With DD-PBE0, we obtain for an As$_{O}$ center (3-fold site) in M-yttrium orthotantalate (substituted fraction x = 1/16) a theoretical widest gap near the Fermi level of 2.107 eV, a theoretical gap between filled and empty levels of 2.107 eV and a net spin moment of the cell of 1 μB. Experiment gives undoped YTaO4 (C2/c) a band gap of 5.0 eV (transmittance). Calculations on a neutral Cu-on-S antisite in BaLaCuS2Se (space group Cmcm) (36-atom cell, from the pure elements) with HSE (remark: doubtful: it includes the strain energy of another functional's geometry) yield a formation energy of 5.23 eV. With HSE, we obtain for a Sc$_{Ba}$ center in cubic barium metastannate (dopant: Sc, 14.3%) a theoretical widest gap near the Fermi level of 2.388 eV and a theoretical gap between filled and empty levels of 0.000 eV. Measurements on undoped BaSnO3 (Pm-3m) find a band gap of 3.15 eV (powder, diffuse reflectance). Calculations on a N$_{P}$ center in tetragonal Y$_{2}$VPO$_{8}$ (space group I-4m2, No. 119) (substituted fraction x = 1/4) with r²SCAN yield a theoretical widest gap near the Fermi level of 2.838 eV and a theoretical gap between filled and empty levels of 2.838 eV. With MGGAC, we obtain for orthorhombic caesium dihydrogen phosphate (CsH$_{2}$PO$_{4}$) (space group Fdd2, No. 43) an electron effective mass of 0.50 m_e. Calculations on orthorhombic Hf$_{4}$MoIr$_{3}$ (space group Fmmm, No. 69) with MACE-MPA-0 (machine-learned potential) yield a volume of 17.5 Å³/atom. Calculations on tetragonal Cu$_{2}$Al (space group I4$_{1}$/amd, No. 141) with PET-OMat-S (machine-learned potential) yield a volume of 12.7 Å³/atom. Calculations on a Pb$_{Ag}$ center in tetragonal LaAgO (space group P4/nmm, No. 129) (substituted fraction x = 1/8) with HSE (remark: doubtful: it includes the strain energy of another functional's geometry) yield a substitution energy of -0.18 eV. With GGA-PBEsol, we obtain for orthorhombic CrIr$_{2}$Rh(010) surface (space group Ama2, No. 40) (9.3 Å thick film) a work function of 5.18 eV. Calculations on a neutral V$_{Ag}$ center in tetragonal Au$_{2}$Ag (space group I4$_{1}$/amd, No. 141) (cell size N$_{atoms}$ = 24) with GGA-PBEsol yield a density of states within about 0.4 eV of the Fermi level of 0.317 states/eV per atom. With SevenNet-0 (machine-learned potential), we obtain for tetragonal Ti$_{4}$RhAg (space group P4/mmm, No. 123) a shear modulus (Hill average) of 29.41 GPa, a Young's modulus (Hill average) of 82.09 GPa, an elastic constant C11 of 170.4 GPa, an elastic constant C12 of 118.7 GPa, an elastic constant C13 of 115.6 GPa and an elastic constant C33 of 146.5 GPa. With SevenNet-l3i5 (machine-learned potential), we obtain for Cd substituting for Al in Sc2Pd3Al (space group P-3m1) (1 in 8) a substitution energy of 0.46 eV. With r2SCAN+rVV10, we obtain for an ultrathin sheet of trigonal manganese(II) fluorosulfate (MnS$_{2}$O$_{6}$F$_{2}$) (space group P-3, No. 147) (number of layers: 1) a cleavage energy of 0.19 J/m2. Calculations on orthorhombic Ti$_{3}$CrN$_{4}$ (space group Cmmm, No. 65) with r²SCAN yield a volume of 9.4 Å³/atom. Calculations on Ti2AlN (space group R3m) with MS-B86bl yield a density of states within about 0.4 eV of the Fermi level of 0.427 states/eV per atom. Calculations on hexagonal MoRu$_{2}$Co(11-20) surface (space group P-6m2, No. 187) (8.1 Å thick film) with r2SCAN+rVV10 yield a magnetic moment of 0.67 μB/atom. Calculations on a neutral V$_{Mn}$ center in Sr$_{2}$MnSi$_{2}$O$_{7}$ melilite (cell size N$_{atoms}$ = 48) with r²SCAN yield a net spin moment of the cell of 13 μB and a largest spin moment on one atom of 4.130 μB. Calculations on cubic cadmium polonide (CdPo) (space group F-43m, No. 216) with r2SCAN+D3(BJ) (remark: doubtful: it includes the strain energy of another functional's geometry) yield a formation energy of -0.30 eV/atom. Calculations on a neutral V$_{P}$ center (site 2 of 2) in monoclinic In$_{8}$N$_{3}$P$_{2}$As$_{3}$ (space group Pm, No. 6) (cell size N$_{atoms}$ = 32) with HISS (remark: doubtful) yield a net spin moment of the cell of 0.500 μB and a largest spin moment on one atom of 0.063 μB. With r²SCAN, we obtain for an O$_{S}$ center (site 2 of 3) in hexagonal La$_{3}$CuSiS$_{7}$ (space group P6$_{3}$, No. 173) (substituted fraction x = 1/14) a lattice constant a of 10.19 Å, a lattice constant c of 5.958 Å, a mean distance from the doped site to its nearest neighbour of 1.990 Å and a change in volume per atom of -2.161 %. Calculations on monoclinic NbPtS$_{4}$ (space group P2/m, No. 10) with PBEsol+DMFT yield a largest lasting moment of a d shell in the paramagnet of 0.363 μB, a largest instantaneous moment of a d shell of 1.684 μB and a mass enhancement of the quasiparticles of 1.219. Calculations on a neutral V$_{O}$ center (site 1 of 2) in monoclinic Li$_{2}$TaO$_{3}$ (space group C2/m, No. 12) (cell size N$_{atoms}$ = 36) with HSEsol yield a theoretical widest gap near the Fermi level of 2.640 eV and a theoretical gap between filled and empty levels of 1.254 eV. With AM05, we obtain for cubic MgRuRhSi(110) surface (space group F-43m, No. 216) (8.4 Å thick film) a work function of 4.03 eV. Calculations on a N$_{O}$ center (site 5 of 5) in triclinic cobalt pyroborate (Co$_{2}$B$_{2}$O$_{5}$) (space group P-1, No. 2) (substituted fraction x = 1/20) with HSE yield a theoretical widest gap near the Fermi level of 2.591 eV, a theoretical gap between filled and empty levels of 2.591 eV, a net spin moment of the cell of 25 μB and a largest spin moment on one atom of 2.824 μB. Calculations on a Sr$_{Ba}$ center in monoclinic Ba$_{2}$Pt$_{8}$As (space group Cm, No. 8) (substituted fraction x = 1/6) with PET-MAD-S 1.6 (machine-learned potential) yield a substitution energy of -0.21 eV. With PET-OMat-S (machine-learned potential), we obtain for a neutral Ca-on-Tl antisite in TlCa3N (space group Pm-3m) (40-atom cell, from the pure elements) a formation energy of 1.69 eV. Calculations on an O$_{F}$ center in monoclinic Rb$_{2}$OsF$_{2}$Br$_{4}$ (space group C2/m, No. 12) (substituted fraction x = 1/8) with HSE yield a substitution energy of 1.75 eV. Calculations on a neutral V$_{Ir}$ center (8-fold site) in tetragonal Ir$_{3}$RhIn$_{4}$ (space group I4/mmm, No. 139) (cell size N$_{atoms}$ = 32) with r²SCAN yield a density of states within about 0.4 eV of the Fermi level of 0.456 states/eV per atom. Calculations on Ag3Pd3InSb (space group Imm2) with HSE (remark: doubtful: the cell and its end members may not have kept one structure) yield an energy of mixing from Ag6InSb and Pd6InSb in the I4/mmm structure of -80.27 meV/atom. Calculations on a neutral V$_{Bi}$ center in trigonal YIrBi (space group P31m, No. 157) (cell size N$_{atoms}$ = 27) with HSE yield a density of states within about 0.4 eV of the Fermi level of 0.351 states/eV per atom. With optB88-vdW, we obtain for cubic ScZrRuIr (space group F-43m, No. 216) a volume of 17.1 Å³/atom. With GGA-PBEsol, we obtain for NaLiPb2S3 (space group Cm) a shear modulus (Hill average) of 15.05 GPa, a Young's modulus (Hill average) of 36.98 GPa, a highest zone-centre vibration of the computed cell of 363.1 cm⁻¹, a Poisson's ratio (Hill average) of 0.229, a longitudinal speed of sound in a polycrystal of 2.919 km/s and a transverse speed of sound in a polycrystal of 1.731 km/s.